DFT results

r2SCAN predicts that ScCo3B2 (P6/mmm) (spin polarisation off) has a density of 6.72 g/cm³, a cohesive energy of 5.55 eV/atom and a states at Fermi level of 0.513 per eV per atom.
r2SCAN+rVV10 with independent particles and HSE06's gap, at long wavelengths predicts that Y6NiI10 (P-1) has a long-wave birefringence by independent particles of 0.126.
a calculation of effective masses (r2SCAN on HSE06's structure, without spin-orbit coupling) gives alpha-NaFeO2-type SrHfN2 (R-3m) a mean hole mass in r2SCAN of 0.53 mₑ, a density-of-states mass of the electrons of 0.77 mₑ, an electron mass in the lightest direction of 0.28 mₑ, an electron mass in the heaviest direction of 0.30 mₑ, an electrons' distance to the next band at their edge of 4.82 eV and a density-of-states mass of the holes of 0.93 mₑ.
HSE06 predicts that Ba2TiPoO6 (Fm-3m) has a calculated least direct gap of 3.36 eV.
r2SCAN gives beta-yttrium disilicate (C2/m) a highest zone-centre line's slope with pressure of 4.74 cm⁻¹ per GPa, a highest zone-centre line's Grüneisen parameter of 0.63, a slope with pressure of the highest Raman-active line of 6.92 cm⁻¹ per GPa, a least Grüneisen parameter of a zone-centre line above 50 cm⁻¹ of -2.27, a bulk modulus under hydrostatic pressure of 145 GPa and a highest vibration at Γ, without the longitudinal shift of 1081 cm⁻¹.
HSE06 predicts that PbInBr3 (Cmcm) has a calculated band gap of 2.79 eV.
r2SCAN gives Ni3Cu (Pm-3m) a volume of 10.7 Å³/atom.
PBEsol gives Li2PtAu (I4/mmm) a volume of 13.8 Å³/atom.
HSE06 predicts that CuGa2Si2As5 (C2) has a calculated least direct gap of 1.16 eV, a density of 4.89 g/cm³ and an energy above competing phases of 17 meV/atom.
PBEsol gives Pd3Al (Cmcm) a density of 9.75 g/cm³ and a states at Fermi level of 0.42 per eV per atom.
HSE06 gives MoRuGe (F-43m) a calculated band gap of 0.09 eV.
r2SCAN gives CaMn2Bi2 (P-3m1) a mean electron mass of 0.97 m_e.
r2SCAN gives LuSF (P4/nmm) a calculated band gap of 1.83 eV.
r2SCAN gives KInMo2O8 (P-3m1) (spin polarisation off) a volume of 17.7 Å³/atom. In the lab, KInMo2O8 (Pnma) shows a volume of 15.81 Å³/atom (diffraction).
r2SCAN gives Cs2KTlF6 (Fm-3m) an electronic permittivity of 2.27, a lowest optical vibration at Γ of -35 cm⁻¹ and a highest vibration at Γ, with the longitudinal shift of 476 cm⁻¹.
r2SCAN gives Hf2BeSi (Pmn21) a net moment of 0.00 μB/atom.